Simulation summary

CdSrFr2At6 (I4/m, no. 87), (121) slab by r²SCAN+rVV10 -> surface energy 0.24 J/m²
PdCr4 (I4/mmm, no. 139), (001) slab by r²SCAN+rVV10 -> work function 4.34 eV
AlGaCo4U4 (Pmmm, no. 47) by DFT-r2SCAN -> shear modulus 32 GPa, Young's modulus 88 GPa
monoclinic WO2, spin polarization neglected by DFT-r2SCAN -> volume 11.1 Å³ per atom; vs lab value: WO2 (P21/c): volume 11.09 Å³/atom (diffraction)
MoFrO3F (P41, no. 76) by DFT-HSE06 -> computed least direct gap 4.65 eV
Ca4Cu2Fe2O9 (Pmc21) by r²SCAN+U -> volume 11.9 Å³ per atom
IrBaTe3 (Pnma, no. 62) by DFT-r2SCAN -> computed band gap 0.00 eV
Sc3GeSe2 (Immm, no. 71) by DFT-r2SCAN -> volume 20.7 Å³ per atom
ThHgTe2 (Fm-3m, no. 225) by r²SCAN+rVV10 -> magnetic moment 0.00 μB per atom
V2O5 (Pnma, no. 62) by r²SCAN+rVV10 -> density 3.49 g/cm³, energy above competing phases 26 meV/atom, cohesive energy 5.93 eV/atom; vs lab value: V2O5 (Pmmn): density 3.352 g/cm³ (295.75 K, pyknometry), cohesive energy 5.6292 eV per atom (0 K)
Ta3B (P-3m1, no. 164) by DFT-r2SCAN -> formation energy -0.20 eV per atom
RuSc3C4 (Immm, no. 71), (101) slab by DFT-r2SCAN -> surface energy 2.14 J/m²
Mn3VTh2 (P63/mmc, no. 194) by r²SCAN+rVV10 -> largest atomic moment 3.60 μB, magnetisation 0.00 T, size of the spin polarisation at Fermi level 0.00 %
Os2RuO6 (Pbcn, no. 60) by PBEsol+DMFT at 600 K -> magnetic ions' share of the states at the poorer edge of the gap by DMFT, taken as 0 if there is no gap or a wide band sets it 0.00 %, quasiparticle weight by DMFT 0.92
Nb2OTe2 (P4/mmm) by r²SCAN+rVV10 -> magnetic moment 0.00 μB per atom
V2MgCuO6 (Amm2, no. 38) by r²SCAN+U -> largest atomic moment 0.74 μB, magnetisation 0.00 T, lead of parallel spins over the best other order -1 meV per magnetic atom
LiMnRhO4 (P3121) by r²SCAN+U -> shear modulus 64 GPa, Young's modulus 167 GPa
InNi3IO8 (P-1, no. 2) by r²SCAN+U -> magnetic moment 0.00 μB per atom
Ge3Se4 (P-3, no. 147) by DFT-r2SCAN -> density 4.51 g/cm³, energy above competing phases 1 meV/atom, cohesive energy 3.38 eV/atom
2H-CrS2, j: 1.0, double counting: following, bands: pbesol, kelvin: 600 by PBEsol+DMFT at 600 K with J = 1 eV, paramagnetic -> paramagnet's gap by DMFT 0.0 eV, paramagnet's largest lasting local moment along one axis by DMFT 0.40 μB, largest instantaneous local moment along one axis by DMFT 2.30 μB
Au5Ti3Sr (Pmma, no. 51) by DFT-r2SCAN -> volume 19.7 Å³ per atom
Tl2BaGeTe4 (P-421c) by DFT-HSE06 -> computed band gap 0.77 eV
1T'-TaTe2 (C2/m) by r²SCAN+rVV10 -> density 9.04 g/cm³, energy above competing phases -41 meV/atom, cohesive energy 4.88 eV/atom, states at Fermi level 0.34 per eV per atom; vs lab value: density 9.4 g/cm³
V2Ti3N5 (P2/c, no. 13) by DFT-r2SCAN -> shear modulus 188 GPa, Young's modulus 460 GPa